LiLa2RuO6 (space group C2/m), -3.6% biaxial strain in the (001) plane
functional: DFT-r2SCAN
largest spin moment on one atom: 1.991 μB
energy relative to the unstrained cell: 25.90 meV/atom
mean in-plane stress, positive in tension: -9.768 GPa
experimental value: unstrained LiLa2RuO6 (P21/c): ordered moment 2.2 μB (powder, for Ru, neutron diffraction)

tetragonal Cs3CrO8 (space group I-42m)
functional: revTPSS
largest spin moment on one atom: 1.159 μB

AlB2-type MnB2, applied [1-100]–[0001] shear of +2.25%
functional: HISS
remark: doubtful: the result may have an error that comes from the set-up or the analysis
largest spin moment on one atom: 3.640 μB
experimental value: unstrained MnB2 (P6/mmm): ordered moment 2.6 μB (for Mn, 77 K)

SrMnIn3 (space group Pm-3m), +2% uniaxial strain along [001], other dimensions held
functional: DFT-HSE06
largest spin moment on one atom: 3.747 μB

tetragonal RbMnCl3 (space group P4/mbm), moments aligned in the same direction
functional: DFT-r2SCAN
largest spin moment on one atom: 4.542 μB
experimental value: RbMnCl3 (phase not stated): ordered moment 3.9 μB (for Mn, 4.2 K, from (100)+(003)+(101) magnetic lines, neutron diffraction)

KRbU2O6 (space group Fm-3m)
functional: sX-LDA
largest spin moment on one atom: 1.300 μB

trigonal KCrS2O8 (space group P-3)
functional: OFR2
largest spin moment on one atom: 2.787 μB

tetragonal Na2MnSnSe4 (space group I-4)
functional: DFT-HSE06
largest spin moment on one atom: 4.412 μB

cubic CdSrCrSnO6 (space group F-43m)
functional: r2SCAN+SOC
largest spin moment on one atom: 2.071 μB
largest orbital moment on one atom, in size: 0.042 μB

orthorhombic CsKMoOF5 (space group Imm2), +2% equibiaxial strain in (010), other strain components zero
functional: DFT-PBEsol
largest spin moment on one atom: 0.851 μB
energy relative to the unstrained cell: -0.121 meV/atom
mean in-plane stress, positive in tension: 0.410 GPa

hexagonal MnMoIr6 (space group P-6m2), moments aligned ↑↑↓
functional: rev-vdW-DF2
largest spin moment on one atom: 2.615 μB
energy relative to the parallel start: 66.69 meV per Mn atom

MnPtSe4 (space group C2/m)
functional: rev-vdW-DF2
largest spin moment on one atom: 2.801 μB

CuSnO2 (space group C2/m), -4.5% biaxial strain in the (010) plane
functional: r2SCAN+D3(BJ)
largest spin moment on one atom: 0.612 μB
energy relative to the unstrained cell: 26.12 meV/atom
mean in-plane stress, positive in tension: -6.099 GPa

cubic Pb2FeBiO6 (space group Fm-3m)
functional: LAK
largest spin moment on one atom: 4.122 μB

monoclinic MgV2P2O10 (space group C2/m)
functional: LDA+U
largest spin moment on one atom: 1.018 μB

monoclinic SrMnCl4 (space group P2/m), spiral order, spins rotating in 120° steps
functional: rev-vdW-DF2
largest spin moment on one atom: 4.444 μB
energy relative to the parallel start: -1.071 meV per Mn atom

monoclinic ordered MgMnS1.5Se0.5 (space group Cm), [001] axis strained uniaxially by +3%
functional: DFT-HSE06
largest spin moment on one atom: 4.479 μB
energy relative to the unstrained cell: 4.380 meV/atom
uniaxial stress, positive in tension: 2.014 GPa

rhombohedral CdCrF6 (space group R-3)
functional: HISS
largest spin moment on one atom: 1.729 μB

triclinic Ca5MgIr2O12 (space group P1)
functional: DFT-r2SCAN
largest spin moment on one atom: 1.667 μB

orthorhombic TiVO4 (space group Pmc21), +0.75% isotropic strain within the (001) plane
functional: HSE03
largest spin moment on one atom: 1.042 μB

trigonal Zr2TiVS8 (space group P-3m1), external pressure of 1 GPa
functional: LDA (VWN)+U
largest spin moment on one atom: 1.200 μB

tetragonal SrCrO2 (space group P4/mmm)
functional: DFT-r2SCAN
largest spin moment on one atom: 3.365 μB

trigonal Sr3HfTiMnO9 (space group P3m1)
functional: mTASK
largest spin moment on one atom: 3.107 μB

trigonal V2MoO6 (space group P-31m), +2.4% isotropic strain within the (0001) plane
functional: DFT-HSE06
largest spin moment on one atom: 1.682 μB